First-principles data

Sb2SeS (space group P3m1) by r2SCAN+rVV10 → volume per atom 26.9 Å³ per atom
FeSbO3 (space group Pcca) by a learned potential → relative energy of the lowest competing CSP structure (this crystal = 0, both MLIP-relaxed) -23 meV per atom
Sm2AcV3O12 (space group I41/amd) by DFT-r2SCAN → calculated density 5.43 g cm⁻³, ΔE vs. competing phases 16 meV per atom
CsRb2KS4 (space group #156) by r2SCAN+rVV10 → calculated density 2.88 g cm⁻³, ΔE vs. competing phases 14 meV per atom, atomization energy per atom 3.07 eV atom⁻¹
SiPN3 (space group Cc) by DFT (LDA) → enthalpy of formation -0.99 eV atom⁻¹
Ni7Rh4H4 (space group I4/mmm) by DFT-r2SCAN (remark: the magnetic order is undecided) → maximum magnetic moment on an individual atom 0.80 Bohr magnetons, saturation magnetisation μ_0M_s 0.31 T, abs(P(EF)) 34 %, energy change from FM to the most stable non-FM ordering 3 meV per magnetic atom
MnWO4 (space group #109) by r2SCAN+U → volume per atom 11.7 Å³ per atom; vs measured: MnWO4 (P2/c): volume = 11.53 Å³/atom (diffraction)
Cs2CrP2 (space group #2) by r2SCAN+rVV10 → calculated density 3.95 g cm⁻³, ΔE vs. competing phases 41 meV per atom, atomization energy per atom 2.98 eV atom⁻¹